1T-PtSe2 in P-3m1, two-dimensional (2D) nanosheet, 1-layer slab by SevenNet-l3i5 (machine-learned potential) (remark: doubtful: it includes the strain energy of another functional's geometry) → formation energy -0.39 eV per atom
rhombohedral NaBiTi2O6 (sodium bismuth titanium oxide) in R3, neutral bismuth monovacancy, 40-atom host supercell by r²SCAN → mean outward shift of the defect site's first shell of neighbours 0.096 Å, largest shift of a host atom 0.404 Å
hexagonal LaNbGe3 (lanthanum niobium germanide) in P63/mmc by SevenNet-0 (machine-learned potential) → bulk modulus 95 GPa
monoclinic LiCuO2 (lithium copper oxide) in C2/m, (100) surface plane, thickness t = 12.5 Å by LAK (remark: doubtful: it includes the strain energy of another functional's geometry) → surface energy 0.26 J/m²
hexagonal TiC (titanium carbide) in P63/mmc, neutral titanium monovacancy, 32-atom host supercell by r2SCAN+rVV10 → density of states within about 0.4 eV of the Fermi level 0.230 states/eV per atom
Cd2HgSeTe2 in P3m1 by PBEsol → formation energy -0.34 eV per atom
monoclinic Ga2O3, (100) surface plane, thickness t = 6.0 Å by CHGNet 0.3.0 (machine-learned potential) → surface energy 0.23 J/m²
hexagonal GaTe in P63/mmc by PBE+D3(BJ) → volume 29.9 Å³ per atom [experiment: GaTe (C2/m): volume = 29.94 Å³/atom (diffraction)]
monoclinic ordered Mg0.5Zn0.5O in Cm, (010) surface plane, thickness t = 5.0 Å by HSE06@PBE → ionization potential 7.07 eV
CrTaC2 in R-3m by MACE-MPA-0 (machine-learned potential) → bulk modulus 280 GPa
orthorhombic TiNiGe (titanium nickel germanide) in Pnma, (100) surface plane, thickness t = 9.2 Å by LDA → surface energy 2.69 J/m²
monoclinic BiSb3Se2Te4 in Cm, two-dimensional (2D) nanosheet, 2 monolayers by PBE+D3(BJ) → cleavage energy 0.45 J/m²